Simulation summary

Within PBEsol, K2 Mo1 O6 Zr1 in P4/mmm, #123 (external pressure of 2 GPa) is found to have a D(E) averaged from about 0.2 eV below to about 0.2 eV above EF of 0.111 states/eV per atom.
Sn4S3Se5 in Cm (-1% biaxial strain in the (100) plane) was studied in PBEsol+D3(BJ) (remark: doubtful), where its me* equals 0.33 m0.
Within PBE, H3 Y1 in Pm-3m, #221 is found to have a bulk modulus K of 36 GPa. In the lab, H3 Y1 (P-3c1) shows a bulk modulus of 77.5 GPa.
Within r2SCAN+D3(BJ), S5 Se3 W4 in Pm, #6 ((001)-plane biaxial strain: +3%) is found to have a lattice parameter a of 5.734 Å, a unit cell dimension b of 3.314 Å, a unit-cell edge length c of 12.57 Å, a crystallographic density Dx of 7.876 g cm⁻³, an average nearest-neighbor distance of 2.455 Å and a shortest bond length from Se to its first coordination sphere of 2.542 Å.
NaMnP in P4/nmm was studied in PBEsol, where its lattice parameter a equals 3.707 Å, its unit-cell edge length c equals 7.025 Å, its crystallographic density Dx equals 3.746 g cm⁻³, its average nearest-neighbor distance equals 2.471 Å, its shortest bond length from Na to its first coordination sphere equals 2.877 Å and its first-shell Na bond distance (max.) equals 3.322 Å. In the lab, NaMnP (Cu2Sb type, P4/nmm) shows a density of 3.13 g/cm³ (measured density).
Within PBE, O1 Pb6 Se5 in C2/m, #12 is found to have a formation enthalpy of -0.58 eV per atom.
Se1 Sn1 Te1 in R3m, #160 was studied in PBE+D3(BJ), where its D(E) averaged from about 0.2 eV below to about 0.2 eV above EF equals 0.599 states/eV per atom and its average vF equals 6.660 10⁵ m/s.
C3 Hf1 Si2 in P3m1, #156 was studied in PBEsol (remark: doubtful), where its me* equals 0.66 m0.
C5 Hf4 Ta1 in R-3m, #166 was studied in SevenNet-l3i5 (machine-learned potential), where its atomic volume equals 12.3 Å^3/atom.
Within SevenNet-l3i5+D3(BJ) (machine-learned potential), 3R-MoS2 in R3m (+0.75% biaxial strain in the (0001) plane) is found to have an atomic volume of 17.5 Å^3/atom. In the lab, unstrained MoS2 (R3m) shows a volume of 17.61 Å³/atom (diffraction).
Within HSE06, In4 S1 Se1 Te2 in P3m1, #156 (+0.5% [11-20] uniaxial strain) (remark: doubtful: the step to a band edge, which was taken from another method's bands, may not hold here) is found to have a calculated energy gap of 0.49 eV.
Within PBEsol, Cd2 Se1 Te1 in P3m1, #156 (-2% [1-100] uniaxial strain) is found to have a mean lateral strain ε_lat of 0.699 %.
Within PBEsol, BaCaZr2O6 in Amm2 is found to have a lattice parameter a of 8.257 Å, a unit cell dimension b of 5.833 Å, a unit-cell edge length c of 5.948 Å, a crystallographic density Dx of 5.284 g cm⁻³, an average nearest-neighbor distance of 2.145 Å and a minimum nearest-neighbour distance for Zr of 2.029 Å.
Within r2SCAN, TiBi2AlO6 in R-3 (+2.4% biaxial strain in the (0001) plane, other dimensions held) is found to have a calculated energy gap of 0.00 eV.
Within PET-OMat-S (machine-learned potential), zeta-Fe2N-type W2C is found to have a wavenumber of the lowest-lying optical phonon at the Brillouin zone centre (negative if imaginary) of 102.1 cm-1.
Within HSE06, Ba1 O9 Sn3 Sr2 in P4/mmm, #123 is found to have a calculated smallest direct gap of 3.571 eV.